Calculated properties

tetragonal AlNbO<sub>6</sub>Sr<sub>2</sub> [P4/mmm, no. 123] (with the lattice vectors of Sr<sub>2</sub>RuNbO<sub>6</sub>) was studied in r²SCAN, where its computed smallest direct gap equals 1.525 eV.
Within HSE06@PBE, theta-Al<sub>2</sub>O<sub>3</sub> (ε<sub>biax</sub> = -2% in the (001) plane) is found to have a computed smallest direct gap of 6.870 eV. Experimentally, unstrained Al2O3 (α (sapphire), R-3c) has a band gap of 8.8 eV.
Within r²SCAN0, hexagonal NSc [P6<sub>3</sub>mc, no. 186] (with the lattice vectors of InN) is found to have a computed smallest direct gap of 5.198 eV. When unstrained NSc (rock-salt, Fm-3m) is measured, the smallest direct gap is 2.1 eV.
Within HSEsol, monoclinic MoS<sub>2</sub>Se<sub>2</sub>W [Pm, no. 6] is found to have a computed smallest direct gap of 1.685 eV. In the lab, MoS2Se2W (alloy, P63/mmc) shows an optical gap of 1.74 eV (nanostructure, UV-Vis absorbance).
cubic AlCsO<sub>2</sub> [Fd-3m, no. 227] was studied in HSE06@PBE, where its computed smallest direct gap equals 5.954 eV.
β-InSe was studied in rev-vdW-DF2, where its computed smallest direct gap equals 0.225 eV. Experimentally, InSe (P63/mmc) has a band gap of 1.34 eV (single crystal, 17 K, optical absorption edge).
P-AuBr was studied in HSE06, where its computed smallest direct gap equals 2.209 eV.
rock-salt BaSe (ε<sub>biax</sub> = +2.4% in the (001) plane) was studied in HSE06, where its computed smallest direct gap equals 3.236 eV. Measurements on unstrained BaSe (NaCl type, Fm-3m) find a smallest direct gap of 3.66 eV (single crystal, 2 K, direct gap at X point).